First-principles data

In experiments on TaSe2 (P63/mmc), a = 3.46, c = 25.18 Å (diffraction). According to rVV10, 4Hb-TaSe2 has a lattice constant a of 3.515 Å.
In experiments on HgVO3 (P-1), a = 3.592, b = 4.752, c = 8.588 Å (single crystal, single-crystal X-ray diffraction, on the paper's own axes). At the r2SCAN+D3(BJ) level, HgVO3 (P-1, No. 2) shows a lattice constant a of 3.568 Å, a length of lattice vector b of 4.715 Å, a c lattice constant of 8.618 Å, a ρ of 7.000 g cm⁻³, a mean nearest-neighbor separation of 1.783 Å and an average layer spacing d_avg of 4.049 Å.
At the HSE06 level, LaPbSbO6 (P312, No. 149) shows a lattice constant a of 5.448 Å, a c lattice constant of 5.178 Å, a ρ of 7.035 g cm⁻³, a mean nearest-neighbor separation of 2.061 Å and a shortest interatomic distance of 1.990 Å.
At the r2SCAN level, LaCuGa6 (P4/mmm, No. 123) shows a lattice constant a of 4.420 Å, a c lattice constant of 7.615 Å, a ρ of 6.930 g cm⁻³, a mean nearest-neighbor separation of 2.622 Å and a mean separation ⟨d⟩ between lanthanum and its 16 closest neighbors of 3.356 Å.
According to r2SCAN, Ti2CrRh (P4/mmm, No. 123) has a lattice constant a of 3.024 Å and a c lattice constant of 6.167 Å.
According to r2SCAN, Sc(Mg) in Sr3Mg2Cu2As4 (P-3m1, No. 164) (substitution level 1/8) has a lattice constant a of 4.315 Å, a c lattice constant of 16.06 Å, a mean dopant–neighbour distance over the 4 closest atoms of 2.628 Å and a change in average atomic volume of 0.404 %.
According to r2SCAN, Sr2Pt3AgSn4 (P-4m2, No. 115) has a lattice constant a of 4.684 Å and a c lattice constant of 10.74 Å.
According to r2SCAN, cubic perovskite MgTlF3 has a lattice constant a of 4.080 Å.